DFT results

We ran WC on Ir3Te2 (R32) (at the lattice parameters of Pt3Te2) and found that its mean density of states in a window of roughly ±0.2 eV centred on E_F is 0.787 states/eV per atom.

We ran r2SCAN-L on D019 Fe3Ge and found that its mean density of states in a window of roughly ±0.2 eV centred on E_F is 0.542 states/eV per atom, its spin polarisation in the vicinity of the Fermi level is -20.07 % and its largest atomic spin magnetic moment is 2.246 μB. Experimentally, it has an ordered moment of 2 μB (hexagonal kagome, Mn3Sn type, for Fe).

We ran DFT (PBEsol) on CoLaBa2O6 (Fm-3m) and found that its mean density of states in a window of roughly ±0.2 eV centred on E_F is 0.543 states/eV per atom, its spin polarisation in the vicinity of the Fermi level is -98.95 % and its largest atomic spin magnetic moment is 1.333 μB.

When OsTa3 (Pm-3n) (+0.75% uniaxial deformation along [110]) is calculated with r2SCAN meta-GGA, the mean density of states in a window of roughly ±0.2 eV centred on E_F is 0.562 states/eV per atom, the E_strained − E_unstrained is 0.799 meV per atom and the uniaxial stress (tension positive) is 1.991 GPa.

We ran optB88-vdW on WGaP (C2) (+3% biaxial strain in the (001) plane) and found that its mean density of states in a window of roughly ±0.2 eV centred on E_F is 0.319 states/eV per atom.

When HgAgF5 (Immm) is calculated with r2SCAN meta-GGA, the mean density of states in a window of roughly ±0.2 eV centred on E_F is 0.383 states/eV per atom.

When ordered LaP0.8Sb0.2 (C2/m) (-1% (001) biaxial strain) is calculated with DFT (PBEsol) (remark: doubtful: the average over energy may be far from the value at the Fermi level itself, and can even change the other way), the mean density of states in a window of roughly ±0.2 eV centred on E_F is 0.173 states/eV per atom.

When Cu5MnAs (P4/mmm) (external pressure of 5 GPa) is calculated with SCAN+rVV10, the mean density of states in a window of roughly ±0.2 eV centred on E_F is 0.426 states/eV per atom, the spin polarisation in the vicinity of the Fermi level is -16.26 % and the largest atomic spin magnetic moment is 4.047 μB.